DFT results

r2SCAN+SOC predicts that Zn2IrSc (space group #139) has a density of states within about 0.2 eV of the Fermi level of 0.328 states/eV per atom and a mean Fermi velocity of 6.809 10⁵ m/s.
DFT-PBEsol predicts that LuSb2O4Cl (space group #123) has an elastic constant C13 of 36.15 GPa, an elastic constant C33 of 104.3 GPa, an elastic constant C44 of 30.44 GPa, a Poisson's ratio (Hill average) of 0.266, a longitudinal speed of sound in a polycrystal of 4.621 km/s and a transverse speed of sound in a polycrystal of 2.608 km/s.
LAK gives TiBe2 (space group #191) an energy of formation of -0.17 eV per atom.
SevenNet-0 (machine-learned potential) predicts that trirutile zinc tantalate has a volume of 11.9 Å³ per atom. Measurements on ZnTa2O6 (Pbcn) find a volume of 11.32 Å³/atom (diffraction).
optB86b-vdW gives ZnNiZrSc (space group #99) a density of states within about 0.4 eV of the Fermi level of 0.894 states/eV per atom.
DFT (LDA) predicts that Zn2PdBaSi (space group #107) (+4.5% shear, axes [110] and [001]) has a calculated band gap of 0.00 eV.
SCAN+rVV10 gives Heusler MnCo2Sb (space group #225) (at 1.5 GPa) a net moment of 1.50 μB per atom.
DFT (r2SCAN) gives ordered Cs0.5K0.5NaS (space group #99) a hole mass (harmonic mean over directions) of 1.454 m_e.
rSCAN predicts that Zn2PbRbCsS4 (space group #8) (remark: doubtful: it includes the strain energy of another functional's geometry) has an energy of formation of -1.04 eV per atom.
CAM-B3LYP predicts that TaLaMg2O6 (space group #148) has a calculated smallest direct gap of 9.085 eV, a shear modulus (Hill average) of 85.68 GPa, a Young's modulus (Hill average) of 219.1 GPa, an elastic constant C11 of 294.4 GPa, an elastic constant C12 of 116.2 GPa and an elastic constant C13 of 92.93 GPa.
DFT (LDA) gives VMo2B2 (space group P4/mbm) a calculated band gap of 0.00 eV.
DFT (LDA) predicts that GeSiS4 (space group I-4) has an elastic constant C33 of 52.23 GPa, an elastic constant C44 of 34.38 GPa, a Poisson's ratio (Hill average) of 0.241, a longitudinal speed of sound in a polycrystal of 4.154 km/s, a transverse speed of sound in a polycrystal of 2.425 km/s and an elastic Debye temperature of 288.4 K.
DFT-PBEsol predicts that Ga2InBSb4 (space group #160) has an elastic Debye temperature of 248.2 K.
DFT-PBEsol gives ordered Cd0.5Hg0.25Zn0.25Se0.75S0.25 (space group #25) ((001)-plane biaxial strain: +2.4%) an energy relative to the unstrained cell of 4.391 meV/atom and a mean in-plane stress, positive in tension of 1.114 GPa.
DFT (LDA) predicts that TaTiSi2 (space group Pmn21) (on the lattice of ZrTiSi2) has a density of states within about 0.2 eV of the Fermi level of 0.580 states/eV per atom.
DFT (r2SCAN) gives Au5La (space group #191) a calculated band gap of 0.00 eV.
DFT-PBEsol predicts that FeAgSb (space group #129) has a net moment of 0.77 μB per atom.
r2SCAN+rVV10 gives Zn3Pt2Nb (space group #123) a volume of 14.6 Å³ per atom.
DFT (r2SCAN) predicts that SnZrO4 (space group #65) has a volume of 12.6 Å³ per atom.
rMGGAC predicts that TlRb3CsBr5 (space group #1) has a calculated band gap of 4.38 eV.
GW (G0W0@r2SCAN) gives VTlCs2Se4 (space group #121) (at 2 GPa) a calculated band gap of 2.80 eV.
PET-OMAD-S (machine-learned potential) predicts that InAl5As4P2 (space group P3m1) has an elastic constant C44 of 29.10 GPa, a Poisson's ratio (Hill average) of 0.287, a Vickers hardness (empirical estimate) of 5.273 GPa, a longitudinal speed of sound in a polycrystal of 5.625 km/s, a transverse speed of sound in a polycrystal of 3.073 km/s and an elastic Debye temperature of 359.4 K.
optB88-vdW gives Cd6PtPdSr2 (space group #38) (remark: doubtful: it includes the strain energy of another functional's geometry) an energy of formation of -0.43 eV per atom.
rigid-ion Morse (force field) gives barium zincate (space group #63) ((010)-plane biaxial strain: +1%) a volume of 15.6 Å³ per atom. Measurements on unstrained BaZnO2 (P3121) find a volume of 16.84 Å³/atom (diffraction).